Calculated properties

Task: estimate the GGA-PBEsol result for MgMnO2 (magnesium manganese oxide) in #166 (remark: not the ground state).
Answer: volume 10.1 Å³ per atom

Task: estimate the EAM (force field) result for the Au-Ag compound Au2Ag in #194.
Answer: volume 17.2 Å³ per atom

Task: estimate the PET-MAD-S 1.6 (machine-learned potential) result for hexagonal NiSe in #194 (+2% (11-20) biaxial strain).
Answer: volume 15.3 Å³ per atom
Experiment gives unstrained NiSe (P63/mmc) a volume of 15.55 Å³/atom (diffraction).

Q: What does r2SCAN+D3(BJ) give for Se in #152 (-1% (0001) biaxial strain) (remark: doubtful: it relaxed to a cell whose proportions differ from the given one's by over 8%)?
A: The volume is 26.4 Å³ per atom.
Experiment gives unstrained Se (P3121) a volume of 27.26 Å³/atom (diffraction).

Task: estimate the PET-OMat-S (machine-learned potential) result for CuAu-ordered GaAlAs2.
Answer: volume 23.7 Å³ per atom

Q: What does GGA-PBEsol give for B20 MnSi (uniaxial strain ε = +2.4% along [110])?
A: The volume is 11.3 Å³ per atom.
Measurements on unstrained MnSi (P213) find a volume of 11.82 Å³/atom (diffraction).

Q: What does EAM (force field) give for face-centered cubic Ta?
A: The volume is 18.6 Å³ per atom.
Experimentally, Ta (P-421m) has a volume of 18.44 Å³/atom (295 K, diffraction).

Task: estimate the GGA-PBEsol result for Sm2O2Te in I4/mmm.
Answer: volume 19.8 Å³ per atom
In the lab, Sm2O2Te (I4/mmm) shows a volume of 20.23 Å³/atom (diffraction).

Task: estimate the GGA-PBEsol result for TiSn3S8 in R-3m.
Answer: volume 22.2 Å³ per atom

Task: estimate the r²SCAN result for Cr2Nb2CN in #99.
Answer: volume 11.3 Å³ per atom

Q: What does GGA-PBEsol give for MnFe2PtB2 (manganese iron platinum boride) in #35?
A: The volume is 9.7 Å³ per atom.

Q: What does r²SCAN give for Pd2SiGe in P21 (-3% uniaxial strain along [010]) (remark: doubtful: it relaxed to a cell whose proportions differ from the given one's by over 8%)?
A: The volume is 16.1 Å³ per atom.

Q: What does GFN1-xTB (tight binding) give for zincblende AlP (+2.4% (110) biaxial strain)?
A: The volume is 22.2 Å³ per atom.

Q: What does MACE-MPA-0 (machine-learned potential) give for NaFeAs (sodium iron arsenide) in #129 (+1.2% (001) biaxial strain)?
A: The volume is 17.0 Å³ per atom.

Task: estimate the MACE-MPA-0 (machine-learned potential) result for SnAlGe2 (tin aluminum germanide) in #25.
Answer: volume 21.3 Å³ per atom

Task: estimate the MACE-MPA-0 (machine-learned potential) result for the Ni-Mn-Al compound Ni4Mn3Al in #229.
Answer: volume 12.5 Å³ per atom